Crystal; Space group; System; Functional; Result; experiment
Cr2GeC; P6_3/mmc, hexagonal; (10-14) face, spin-restricted; GGA-PBEsol; surface energy 2.0 J/m2; -
Ni2TaSi; Pnma; -; r²SCAN; "density 10.76 g/cm³; energy above competing phases 104 meV/atom; cohesive energy 6.01 eV/atom; states at Fermi level 0.65 per eV per atom"; -
Ca2BN2H; Pnma, orthorhombic; -; r²SCAN; volume 14 Å³/atom; volume 14.04 Å³/atom (diffraction)
CoMn2O6H; Pmn2_1, orthorhombic; -; HSE; theoretical band gap 2.5 eV; -